compound; space group; experimental value; method; remark; mean atomic volume [Å³/atom]
cubic IrAs3; Im-3, #204; volume = 18.97 Å³/atom (diffraction); OFR2; -; 19
hexagonal CsMnBr3; P63/mmc, #194; volume = 32.76 Å³/atom (diffraction); r2SCAN+rVV10; -; 32
defect chalcopyrite HgGa2Se4; I-4, #82; -; r2SCAN+rVV10; -; 26
alpha-WB; I41/amd, #141; volume = 10.27 Å³/atom (diffraction); vdW-DF-cx; -; 10
tetragonal CeCoIn5; P4/mmm, #123; volume = 22.80 Å³/atom (diffraction); RPBE; -; 24
orthorhombic BaV2O5(SeO3); Pnma, #62; volume = 14.02 Å³/atom (296 K, diffraction); DFT-LDA; -; 13
spinel CdCr2S4; -; volume = 19.05 Å³/atom (diffraction); SCAN; -; 19
NaVSi2O6; C2/c; volume = 10.67 Å³/atom (diffraction); r2SCAN+D3; -; 11
orthorhombic In4Te3; Pnnm, #58; volume = 31.62 Å³/atom (diffraction); B3LYP; it relaxed far from the starting structure; 38
α-Zn3P2; P42/nmc; volume = 18.59 Å³/atom (diffraction); r2SCAN+rVV10; -; 18
hexagonal BiTeCl; P63mc, #186; -; r2SCAN+rVV10; -; 33
tetragonal Ni2B; I4/mcm, #140; volume = 8.82 Å³/atom (diffraction); HSE06+D3; -; 8
tetragonal Cr5Si3; I4/mcm, #140; volume = 12.18 Å³/atom (diffraction); RPBE; -; 12
orthorhombic Ba2BiInSe5; Cmc21, #36; volume = 30.29 Å³/atom (293 K, diffraction); SCAN; -; 31
orthorhombic Gd4GaSbS9; Aea2, #41; volume = 22.16 Å³/atom (293 K, diffraction); PBE+D3; -; 22
DyNiSb; F-43m; volume = 20.92 Å³/atom (diffraction); DFT (PBE); -; 21
CsCl-type LuPd; Pm-3m, #221; volume = 19.91 Å³/atom (diffraction); PET-OMat (a learned potential that was trained on PBE), at its own relaxed structure and not DFT's; -; 20
CsCl-type ScIr; -; volume = 16.48 Å³/atom (diffraction); HSEsol; -; 16
Cr; Im-3m; volume = 11.99 Å³/atom (diffraction); DFT (PBEsol); -; 11
TiOCl; Pmmn; volume = 17.14 Å³/atom (diffraction); vdW-DF3-opt2; -; 16
β-MgMoO4; C2/m, #12; volume = 13.23 Å³/atom (293 K, diffraction); DFT (PBE); -; 14
KB6; Pm-3m; -; rVV10; -; 11
CaGeO3 perovskite; Pnma, #62; volume = 10.32 Å³/atom (diffraction); optB86b-vdW; -; 11
cubic Ca3Al2Si3O12; Ia-3d, #230; volume = 10.39 Å³/atom (293 K, diffraction); revPBE+D3; -; 10
vacancy-ordered double perovskite Cs2SnBr6; Fm-3m; -; HSE06 hybrid DFT; -; 39
tetragonal InPS4; I-4, #82; volume = 23.87 Å³/atom (diffraction); DFT (PBE); -; 26
monoclinic K2Sn2S5; C2/c, #15; -; r2SCAN+rVV10; -; 26
bcc Ba; -; volume = 63.44 Å³/atom (300 K, diffraction); AM05; -; 61
tetragonal Mn3Ta2O8; I41/a, #88; volume = 11.81 Å³/atom (100 K, diffraction); DFT (PBEsol); -; 12
ferberite (FeWO4); P2/c; volume = 11.25 Å³/atom (diffraction); r2SCAN0; -; 11
TlSe-type TlInTe2; -; volume = 32.38 Å³/atom (diffraction); r2SCAN meta-GGA; -; 34
alpha-Fe2O3; -; volume = 10.06 Å³/atom (diffraction); rVV10; -; 10